IrCoCu2Al4 (No. 99) by DFT (PBEsol) → lattice constant a 2.946 Å, lattice constant c 11.64 Å
InGaSbBi (No. 160), (11-20) surface plane, 9.1 Å film by WC → electron affinity 3.94 eV
PbSn2Se3 (P-3m1) by DFT (PBEsol) → formation energy -0.47 eV per atom
2H-SnS2, 2D sheet, 3 layers by r2SCAN+D3(BJ) → theoretical smallest direct gap 2.066 eV; vs expt.: bulk SnS2 (CdI2 type, P-3m1): smallest direct gap = 2.88 eV (single crystal, forbidden direct transitions, optical absorption)
B2NP (No. 160), (11-20) surface plane, 7.3 Å film by hybrid DFT (HSE06) → theoretical band gap 1.11 eV
WCu (P4/nmm), (100) surface, 4.8 Å film by DFT (PBEsol) → surface energy 2.86 J/m²
GaAlNP (No. 156), (11-20) surface plane, 7.0 Å film by hybrid DFT (HSE06) → theoretical band gap 2.03 eV
LiMnAsO4 (No. 62) by hybrid DFT (HSE06) (remark: not the ground state) → largest spin moment on one atom 4.614 μB
BiSb5Se3Te6 (No. 8), 2D sheet, 1 layer by r2SCAN+rVV10 → electron affinity 4.32 eV
AlWRu (No. 156), neutral tungsten-on-ruthenium antisite defect, 27-atom cell by DFT (r2SCAN) → mean outward shift of the defect site's first shell of neighbours 0.019 Å, largest shift of a host atom 0.073 Å
baddeleyite-type TaNO, (001) surface plane, 10.3 Å film by DFT (r2SCAN) → ionization energy 7.20 eV
ZrOs2 (P63/mmc), (10-10) surface, 4.5 Å film by DFT (r2SCAN) → density of states within about 0.2 eV of the Fermi level 1.123 states/eV per atom
rock-salt RbH (Fm-3m) by DFT (r2SCAN) → lattice constant a 6.003 Å; vs expt.: a = 6.05 Å (powder, 300 K)
RuPdSi4 (R-3m), (11-20) surface, 8.1 Å film by DFT (r2SCAN) → density of states within about 0.2 eV of the Fermi level 0.408 states/eV per atom
InAs, (110) film, about 9 Å thick by HSE06@PBE → ionization energy 5.22 eV
CdZnS2 (P3m1), (11-20) surface, 8.0 Å film by DFT (PBEsol) (remark: doubtful: it includes the strain energy of another functional's geometry) → surface energy 0.36 J/m²
Ca2N (R-3m) by r2SCAN+D3(BJ) → density of states within about 0.2 eV of the Fermi level 0.268 states/eV per atom, mean Fermi velocity 5.158 10⁵ m/s
InGa2Al2As5 (Cm), (010) surface, 8.2 Å film by PET-MAD-S 1.6+D3(BJ) (machine-learned potential) → surface energy 0.85 J/m²
MgSiP2 (No. 33), (010) surface plane, 4.0 Å film by r2SCAN+rVV10 → electron affinity 4.26 eV
Hf2Sn2S3Te5 (No. 6) by r2SCAN+rVV10 (remark: doubtful: it includes the strain energy of another functional's geometry) → formation energy -0.75 eV per atom
Sn2GeSe6 (No. 162), 2D sheet, 2 layers by PBE+D3(BJ) → ionization energy 5.79 eV
Pb2Si (No. 44) by DFT (PBE) → lattice constant a 4.509 Å, lattice constant b 13.89 Å, lattice constant c 6.694 Å, density 7.010 g/cm³, mean distance to the nearest neighbour 2.779 Å, shortest distance between two atoms 2.722 Å
Sc2AlN3 (No. 12) by DFT (PBE) → bulk modulus 207 GPa
Ga2CO (No. 160), (11-20) surface plane, 4.9 Å film by DFT (PBE) → ionization energy 4.94 eV